Q: What does HSE06+D3 give for indium tribromide (No. 12)?
A: The length of lattice vector a is 6.791 Å, the lattice constant b is 11.75 Å, the lattice constant c is 6.900 Å, the crystallographic density Dx is 4.509 g/cm³, the mean nearest-neighbor separation is 2.688 Å and the lattice angle β of the conventional cell is 108.5 degrees.
Measurements on it find a = 6.646, b = 11.641, c = 6.633 Å (diffraction, on the paper's own axes) and a density of 4.74 g/cm³ (monoclinic).

Q: What does r2SCAN+rVV10 give for GaMg2AgO4 (No. 121) (under +2.25% shear between [001] and [100])?
A: The calculated smallest valence-to-conduction band gap at the same k-point is 1.753 eV.

Q: What does B3LYP give for SrRaSTe (No. 160) (uniaxially strained by +3% along [0001])?
A: The calculated band-gap energy is 2.9 eV.

Task: estimate the r²SCAN result for δ-TaNO (-4.5% (001) biaxial strain).
Answer: out-of-plane strain ε⊥ for the (001) orientation 7.075 %